Calculations on substitutional arsenic on the tellurium site (As(Te)) (site 1 of 3) in ordered W0.5Mo0.5S0.5Te1.5 in Cm (1 of 12 replaced) with hybrid DFT (HSE06) yield a theoretical maximum gap around the Fermi energy of 0.289 eV and a theoretical ε(lowest unoccupied) − ε(highest occupied) of 0.000 eV.

As measured, ZnIn2S4 (hexagonal, P63mc) has a band gap of 2.5 eV (powder, 300 K, UV-Vis diffuse reflectance). With DD-RSH-CAM, we obtain for hexagonal zinc thioindate in P-3m1 a theoretical maximum gap around the Fermi energy of 1.390 eV and a theoretical ε(lowest unoccupied) − ε(highest occupied) of 1.390 eV.

With hybrid DFT (HSE06), we obtain for N substituting for O (site 3 of 4) in Li2CrO4 in R-3 (1 in 24) a theoretical maximum gap around the Fermi energy of 2.185 eV, a theoretical ε(lowest unoccupied) − ε(highest occupied) of 2.185 eV, a net magnetic moment of the simulation cell (spin only) of 1 Bohr magnetons and a maximum local spin moment of 0.594 Bohr magnetons.

With hybrid DFT (HSE06), we obtain for Si substituting for As in BaZrAs2O8 in P-3 (1 in 6) a theoretical maximum gap around the Fermi energy of 4.853 eV, a theoretical ε(lowest unoccupied) − ε(highest occupied) of 1.248 eV, a net magnetic moment of the simulation cell (spin only) of 1 Bohr magnetons and a maximum local spin moment of 0.628 Bohr magnetons.

Calculations on a neutral indium vacancy defect (v(In)) (site 1 of 2) in ordered In0.25Ga0.375Al0.375Sb in P1 (32-atom host supercell) with hybrid DFT (HSE06) yield a theoretical maximum gap around the Fermi energy of 0.441 eV and a theoretical ε(lowest unoccupied) − ε(highest occupied) of 0.000 eV.

Calculations on a neutral oxygen vacancy defect (v(O)) (site 2 of 2) in InO3Sc in R3 (40-atom host supercell) with DD-r2SCANH yield a theoretical maximum gap around the Fermi energy of 4.323 eV and a theoretical ε(lowest unoccupied) − ε(highest occupied) of 4.323 eV.

In the lab, undoped ThNF (R-3m) shows a band gap of 3.0 eV (approximate experimental value). With hybrid DFT (HSE06), we obtain for Zr substituting for Th in ThNF in R-3m (1 in 8) a theoretical maximum gap around the Fermi energy of 3.299 eV and a theoretical ε(lowest unoccupied) − ε(highest occupied) of 3.299 eV.

Calculations on a neutral sulfur vacancy defect (v(S)) (site 1 of 2) in I2S2Zr in P-1 (30-atom host supercell) with rVV10 yield a theoretical maximum gap around the Fermi energy of 1.149 eV and a theoretical ε(lowest unoccupied) − ε(highest occupied) of 1.149 eV.

Calculations on a neutral Ga-on-In antisite (site 3 of 3) in In3Ga5Se6S2 in P3m1 (48-atom cell) with B1WC yield a theoretical maximum gap around the Fermi energy of 1.321 eV and a theoretical ε(lowest unoccupied) − ε(highest occupied) of 1.321 eV.

With DFT-LDA, we obtain for substitutional niobium on the vanadium site (Nb(V)) in HTe2V in R3m (1 of 13 replaced) a theoretical maximum gap around the Fermi energy of 0.586 eV and a theoretical ε(lowest unoccupied) − ε(highest occupied) of 0.586 eV.

With SCAN0, we obtain for V substituting for Zn in Cu2ZnGeTe4 in I-42m (1 in 5) (remark: doubtful) a theoretical maximum gap around the Fermi energy of 0.724 eV, a theoretical ε(lowest unoccupied) − ε(highest occupied) of 0.724 eV and a net magnetic moment of the simulation cell (spin only) of 1 Bohr magnetons.

Calculations on BeCd3S4 in I-42m with DSH yield a theoretical maximum gap around the Fermi energy of 3.196 eV and a theoretical ε(lowest unoccupied) − ε(highest occupied) of 3.196 eV.

Calculations on substitutional zinc on the thallium site (Zn(Tl)) in Br2Cl4PdTl2 in I4/mmm (1 of 8 replaced) with hybrid DFT (HSE06) yield a theoretical maximum gap around the Fermi energy of 1.149 eV and a theoretical ε(lowest unoccupied) − ε(highest occupied) of 0.000 eV.

With TASK, we obtain for a neutral chromium self-interstitial (Cr(i)) in Cl4CrLi2 in C2/c (28-atom host supercell) (remark: not the ground state) a theoretical maximum gap around the Fermi energy of 2.039 eV and a theoretical ε(lowest unoccupied) − ε(highest occupied) of 0.000 eV.

Calculations on substitutional antimony on the selenium site (Sb(Se)) (next to 1 Cu and 2 Sc) in BaCuScSe3 in P21/m (1 of 12 replaced) with hybrid DFT (HSE06) (remark: doubtful: a missing or small moment may come from starting with too little spin, or none) yield a theoretical maximum gap around the Fermi energy of 1.084 eV and a theoretical ε(lowest unoccupied) − ε(highest occupied) of 0.000 eV.

With hybrid DFT (HSE06), we obtain for As3Ga5InSb3 in Pmm2 a theoretical maximum gap around the Fermi energy of 0.557 eV and a theoretical ε(lowest unoccupied) − ε(highest occupied) of 0.557 eV.

Experimentally, Ta2O5 (phase not stated) has a band gap of 4.0 eV (n-type). Calculations on Ta2O5 in Pmmn with mBJ yield a theoretical maximum gap around the Fermi energy of 3.756 eV and a theoretical ε(lowest unoccupied) − ε(highest occupied) of 3.756 eV.

With hybrid DFT (HSE06), we obtain for ordered AlP0.6As0.4 in C2 a theoretical maximum gap around the Fermi energy of 2.163 eV and a theoretical ε(lowest unoccupied) − ε(highest occupied) of 2.163 eV.

Calculations on substitutional boron on the aluminum site (B(Al)) (site 3 of 5) in ordered In0.125Ga0.25Al0.625P in Pm (1 of 10 replaced) with hybrid DFT (HSE06) yield a theoretical maximum gap around the Fermi energy of 1.987 eV and a theoretical ε(lowest unoccupied) − ε(highest occupied) of 1.987 eV.

With DSH, we obtain for substitutional bromine on the oxygen site (Br(O)) in hafnium germanate in I41/a (1 of 16 replaced) a theoretical maximum gap around the Fermi energy of 2.883 eV, a theoretical ε(lowest unoccupied) − ε(highest occupied) of 2.267 eV, a net magnetic moment of the simulation cell (spin only) of 1 Bohr magnetons and a maximum local spin moment of 0.361 Bohr magnetons.

In the lab, WSe2 (P63/mmc) shows a band gap of 1.2 eV (layer-type). Calculations on 2H-tungsten(IV) selenide with r2SCAN+rVV10 yield a theoretical maximum gap around the Fermi energy of 1.091 eV and a theoretical ε(lowest unoccupied) − ε(highest occupied) of 1.091 eV.

Calculations on substitutional arsenic on the germanium site (As(Ge)) in Br2GeLa2 in P-3m1 (1 of 7 replaced) with HSE06+D3(BJ) yield a theoretical maximum gap around the Fermi energy of 0.612 eV and a theoretical ε(lowest unoccupied) − ε(highest occupied) of 0.000 eV.

With DFT (r2SCAN), we obtain for ordered Ga0.5Al0.5P0.75As0.25 in C2 a theoretical maximum gap around the Fermi energy of 1.718 eV and a theoretical ε(lowest unoccupied) − ε(highest occupied) of 1.718 eV.

With GW (G0W0@r2SCAN), we obtain for MnNa2Se4Si in P-4 a theoretical maximum gap around the Fermi energy of 3.274 eV and a theoretical ε(lowest unoccupied) − ε(highest occupied) of 3.274 eV.